[r²SCAN+rVV10] NaCa2InCl8 (space group P2/m): theoretical smallest direct band-gap energy Eg,dir = 4.00 eV
[HSE06] NbHPo2 (space group R3m): theoretical smallest direct band-gap energy Eg,dir = 1.65 eV, theoretical energy gap including spin-orbit interaction = 0.87 eV, theoretical smallest direct gap including spin–orbit coupling (SOC) = 1.18 eV
[HSE06] C12H8Br2GeN2 (space group C2/c): theoretical smallest direct band-gap energy Eg,dir = 2.34 eV, theoretical energy gap including spin-orbit interaction = 2.23 eV
[HSE06] Cl6PdTl2 (space group Fm-3m): theoretical smallest direct band-gap energy Eg,dir = 1.71 eV, theoretical energy gap including spin-orbit interaction = 1.71 eV, theoretical smallest direct gap including spin–orbit coupling (SOC) = 1.71 eV
[HSE06] FeLiNbSn (space group F-43m): theoretical smallest direct band-gap energy Eg,dir = 1.77 eV, theoretical energy gap including spin-orbit interaction = 1.16 eV, theoretical smallest direct gap including spin–orbit coupling (SOC) = 1.64 eV
[HSE06] CsAuPSeS2 (space group C2/m): theoretical smallest direct band-gap energy Eg,dir = 2.38 eV, theoretical energy gap including spin-orbit interaction = 2.30 eV, theoretical smallest direct gap including spin–orbit coupling (SOC) = 2.30 eV
[HSE06] C22H26Br2CuN2O4 (space group P-1): theoretical smallest direct band-gap energy Eg,dir = 3.21 eV
[HSE06] MoO8Pa2Pb (space group Cmmm): theoretical smallest direct band-gap energy Eg,dir = 2.05 eV
[HSE06] Cl4Cs2Mg (space group Pnma): theoretical smallest direct band-gap energy Eg,dir = 6.51 eV, theoretical energy gap including spin-orbit interaction = 6.50 eV
[HSE06] Br4F2K2W (space group C2/m): theoretical smallest direct band-gap energy Eg,dir = 1.80 eV
[HSE06] Ba3Np2O9V (space group P-3m1): theoretical smallest direct band-gap energy Eg,dir = 0.84 eV
[GW (G₀W₀@r²SCAN)] AsCdK (space group P4/nmm): theoretical smallest direct band-gap energy Eg,dir = 1.02 eV, quasiparticle weight at the valence band maximum = 0.74, Z(CBM) = 0.76, theoretical energy gap including spin-orbit interaction = 0.94 eV, theoretical smallest direct gap including spin–orbit coupling (SOC) = 0.94 eV
[r2SCAN] Ga2O7SiSr2 (space group P21): theoretical smallest direct band-gap energy Eg,dir = 4.31 eV
[r2SCAN] CuPtSbSe3 (space group P212121): theoretical smallest direct band-gap energy Eg,dir = 0.58 eV, theoretical energy gap including spin-orbit interaction = 0.51 eV
[HSE06] In3ZrCl7 (space group Cm): theoretical smallest direct band-gap energy Eg,dir = 2.57 eV, theoretical energy gap including spin-orbit interaction = 2.52 eV
[HSE06] BeS2Zn (space group Cm): theoretical smallest direct band-gap energy Eg,dir = 4.52 eV, theoretical energy gap including spin-orbit interaction = 4.47 eV
[HSE06] Rb3LaAs2O6 (space group P-3m1): theoretical smallest direct band-gap energy Eg,dir = 5.00 eV, theoretical energy gap including spin-orbit interaction = 4.81 eV
[r²SCAN+rVV10] Cl4CuIn (space group I-4): theoretical smallest direct band-gap energy Eg,dir = 1.48 eV
[HSE06] Tl4SiS4 (space group Cc): theoretical smallest direct band-gap energy Eg,dir = 2.68 eV, theoretical energy gap including spin-orbit interaction = 2.19 eV, theoretical smallest direct gap including spin–orbit coupling (SOC) = 2.48 eV [experiment: Tl4SiS4 (phase not stated): band gap 2.2 eV]
[HSE06] Bi2CeO4Te (space group P4/mmm): theoretical smallest direct band-gap energy Eg,dir = 0.22 eV
[HSE06] Cu2KS4V (space group Ama2): theoretical smallest direct band-gap energy Eg,dir = 2.16 eV, theoretical energy gap including spin-orbit interaction = 2.10 eV
[r2SCAN] HfN2TeTh (space group P21/m): theoretical smallest direct band-gap energy Eg,dir = 1.98 eV, theoretical energy gap including spin-orbit interaction = 1.68 eV
[HSE06] Sc2Te5O13 (space group P-1): theoretical smallest direct band-gap energy Eg,dir = 4.26 eV, theoretical energy gap including spin-orbit interaction = 4.05 eV, theoretical smallest direct gap including spin–orbit coupling (SOC) = 4.23 eV
[HSE06] LuO4Y (space group Cm): theoretical smallest direct band-gap energy Eg,dir = 5.94 eV, theoretical energy gap including spin-orbit interaction = 5.80 eV
[HSE06] BrH2I (space group Cm): theoretical smallest direct band-gap energy Eg,dir = 5.16 eV, theoretical energy gap including spin-orbit interaction = 4.50 eV, theoretical smallest direct gap including spin–orbit coupling (SOC) = 4.97 eV
[GW (G₀W₀@r²SCAN)] AsBaBiO5 (space group P-1): theoretical smallest direct band-gap energy Eg,dir = 5.65 eV, quasiparticle weight at the valence band maximum = 0.79, Z(CBM) = 0.83, theoretical energy gap including spin-orbit interaction = 5.32 eV, theoretical smallest direct gap including spin–orbit coupling (SOC) = 5.32 eV
[HSE06] CsMnSe3Y (space group Cmcm): theoretical smallest direct band-gap energy Eg,dir = 3.02 eV
[HSE06] zinc blende boron nitride: theoretical smallest direct band-gap energy Eg,dir = 10.59 eV, theoretical energy gap including spin-orbit interaction = 5.79 eV [experiment: band gap 6.0 eV (cubic, uncertainty 0.5 eV, X-ray emission spectra); BN (hexagonal (h-BN), P63/mmc): smallest direct gap 6.4 eV (film, 300 K, photocurrent spectroscopy)]
[r²SCAN+U] Tl2UBr4F2 (space group C2/m): theoretical smallest direct band-gap energy Eg,dir = 2.20 eV, theoretical energy gap including spin-orbit interaction = 1.95 eV
[HSE06] FH5NO3P (space group P-1): theoretical smallest direct band-gap energy Eg,dir = 7.61 eV, theoretical energy gap including spin-orbit interaction = 7.52 eV
[r²SCAN+rVV10] C16H14 (space group P21): theoretical smallest direct band-gap energy Eg,dir = 3.10 eV
[HSE06] As2Cu3Na2Rb (space group R-3m): theoretical smallest direct band-gap energy Eg,dir = 1.21 eV, theoretical energy gap including spin-orbit interaction = 1.16 eV